Comparing methods with experiment: volume

### type-I clathrate Ba4Au3Ge20
| source | value | notes |
|---|---|---|
| GGA-PBEsol | 23.19 Å³/atom | calculated |
| PBE0 | 23.58 Å³/atom | calculated |
| GGA-PBE | 24.43 Å³/atom | calculated |
| r²SCAN | 23.58 Å³/atom | calculated |
| HSE | 23.65 Å³/atom | calculated |
| expt. | 23.32 Å³/atom | diffraction |

### (C6H10N2)Cl2 (P-1)
| source | value | notes |
|---|---|---|
| r²SCAN+rVV10 | 9.56 Å³/atom | calculated |
| expt. | 9.82 Å³/atom | 100 K, diffraction |

### simonite (TlHgAs3S6)
| source | value | notes |
|---|---|---|
| r²SCAN+rVV10 | 24.88 Å³/atom | calculated |
| r²SCAN | 26.37 Å³/atom | calculated |
| expt. | 24.63 Å³/atom | diffraction |

### K3(CO3)F (R-3c)
| source | value | notes |
|---|---|---|
| MACE-MPA-0 (machine-learned potential) | 17.12 Å³/atom | calculated |
| r²SCAN | 16 Å³/atom | calculated |
| GGA-PBE | 16.97 Å³/atom | calculated |
| PBE0 | 16.53 Å³/atom | calculated |
| expt. | 16.27 Å³/atom | diffraction |

### C6H6CaCl2N2O (Pc)
| source | value | notes |
|---|---|---|
| r²SCAN+rVV10 | 12.98 Å³/atom | calculated |
| expt. | 13.49 Å³/atom | 293 K, diffraction |

### Cs2PdF6 (Fm-3m)
| source | value | notes |
|---|---|---|
| LDA | 17.69 Å³/atom | calculated |
| r²SCAN | 20.3 Å³/atom | calculated |
| GGA-PBE | 21.97 Å³/atom | calculated |
| GGA-PBEsol | 19.85 Å³/atom | calculated |
| HSE | 21.15 Å³/atom | calculated |
| expt. | 20.25 Å³/atom | diffraction |

### γ-Ti3O5
| source | value | notes |
|---|---|---|
| WC | 10.49 Å³/atom | calculated |
| GGA-PBE | 10.79 Å³/atom | calculated |
| GGA-PBEsol | 10.46 Å³/atom | calculated |
| r²SCAN | 10.63 Å³/atom | calculated |
| PET-MAD-S 1.6 (machine-learned potential) | 10.57 Å³/atom | calculated |
| expt. | 10.68 Å³/atom | 300 K, diffraction |

### GdNi (Cmcm)
| source | value | notes |
|---|---|---|
| r²SCAN | 20.36 Å³/atom | calculated |
| GGA-PBEsol | 19.45 Å³/atom | calculated |
| PBE0 | 20.59 Å³/atom | calculated |
| HSE | 20.59 Å³/atom | calculated |
| AM05 | 19.5 Å³/atom | calculated |
| expt. | 20.66 Å³/atom | diffraction |
| expt. | 20.62 Å³/atom | diffraction |

### GeF4 (I-43m)
| source | value | notes |
|---|---|---|
| r²SCAN+D3(BJ) | 15.12 Å³/atom | calculated |
| LDA | 13.46 Å³/atom | calculated |
| vdW-DF3-opt1 | 15.1 Å³/atom | calculated |
| rVV10 | 15.4 Å³/atom | calculated |
| rev-vdW-DF2 | 16.58 Å³/atom | calculated |
| expt. | 16.50 Å³/atom | diffraction |

### CeNi4Cd (F-43m)
| source | value | notes |
|---|---|---|
| GGA-PBE | 14.83 Å³/atom | calculated |
| PET-OMat-S (machine-learned potential) | 14.71 Å³/atom | calculated |
| r²SCAN | 14.33 Å³/atom | calculated |
| expt. | 14.72 Å³/atom | diffraction |

### alpha-CuMoO4
| source | value | notes |
|---|---|---|
| r²SCAN | 14.43 Å³/atom | calculated |
| r²SCAN+U | 14.35 Å³/atom | calculated |
| expt. | 12.68 Å³/atom | diffraction |

### SrCaPb (Pnma)
| source | value | notes |
|---|---|---|
| GGA-PBE | 36.44 Å³/atom | calculated |
| LDA | 33.18 Å³/atom | calculated |
| r²SCAN | 35.67 Å³/atom | calculated |
| HSE | 35.97 Å³/atom | calculated |
| GGA-PBEsol | 34.59 Å³/atom | calculated |
| expt. | 35.84 Å³/atom | diffraction |

### farringtonite Mg3(PO4)2
| source | value | notes |
|---|---|---|
| SevenNet-0 (machine-learned potential) | 12.67 Å³/atom | calculated |
| GGA-PBEsol | 12.32 Å³/atom | calculated |
| revPBE+D3 | 12.22 Å³/atom | calculated |
| LDA | 11.79 Å³/atom | calculated |
| r²SCAN | 12.18 Å³/atom | calculated |
| expt. | 12.18 Å³/atom | diffraction |

### iodide sodalite (Na4Al3Si3O12I)
| source | value | notes |
|---|---|---|
| r²SCAN | 15.88 Å³/atom | calculated |
| expt. | 16.02 Å³/atom | 293 K, diffraction |

### LiBaB9O15 (R-3c)
| source | value | notes |
|---|---|---|
| r²SCAN | 11.5 Å³/atom | calculated |
| GGA-PBE | 11.9 Å³/atom | calculated |
| PBE0 | 11.58 Å³/atom | calculated |
| LDA | 11.04 Å³/atom | calculated |
| rVV10 | 11.63 Å³/atom | calculated |
| expt. | 11.43 Å³/atom | diffraction |

### C6H17BClN (P21)
| source | value | notes |
|---|---|---|
| r²SCAN+rVV10 | 7.78 Å³/atom | calculated |
| expt. | 8.33 Å³/atom | 150 K, diffraction |